First-principles data

## L12 Co3Nb (No. 221)
PET-OMat-S (machine-learned potential) results
bulk modulus: 200 GPa

## wurtzite InAs (No. 186)
PBE results
bulk modulus: 49 GPa
experiment: InAs (cubic, F-43m): bulk modulus = 58 GPa

## Ag2Cu2Al (Immm)
EAM (force field) results
bulk modulus: 121 GPa

## Si
r2SCAN results
bulk modulus: 98 GPa
experiment: bulk modulus = 98 GPa (diamond)

## AlZnLiF6 (No. 149)
PBEsol results
remark: doubtful
bulk modulus: 97 GPa

## fluorite-type In2Au
PBE results
bulk modulus: 56 GPa

## Cu
SevenNet-l3i5 (machine-learned potential) results
bulk modulus: 155 GPa
experiment: bulk modulus = 137 GPa

## rocksalt NbC (No. 225), same cell size and shape as NbN
MACE-MPA-0 (machine-learned potential) results
bulk modulus: 391 GPa
experiment: unstrained NbC (Fm-3m): bulk modulus = 320 GPa (298 K, isothermal)

## AlGa3In2P6 (No. 8)
PET-OMat-S (machine-learned potential) results
bulk modulus: 70 GPa

## Pb2SSe (No. 166)
PBE results
bulk modulus: 50 GPa

## TiZrHf2S8 (No. 10)
PET-OMat-S+D3(BJ) (machine-learned potential) results
bulk modulus: 45 GPa

## normal spinel Mg2TiO4 (Fd-3m), on the lattice of Fe2TiO4
PET-OMat-S (machine-learned potential) results
bulk modulus: 115 GPa
experiment: unstrained Mg2TiO4 (cubic inverse spinel, Fd-3m): bulk modulus = 152 GPa (ultrasonic measurements)

## MgO
PBE+D3 results
bulk modulus: 160 GPa
experiment: bulk modulus = 160 GPa (periclase, single crystal, 298 K, adiabatic)

## Ni
PBE results
bulk modulus: 193 GPa
experiment: bulk modulus = 177 GPa (298 K)

## Ti4NbN5 (C2/m)
SevenNet-l3i5 (machine-learned potential) results
bulk modulus: 308 GPa

## Mg3ZnSn2O8 (R-3m)
rigid-ion Morse (force field) results
bulk modulus: 151 GPa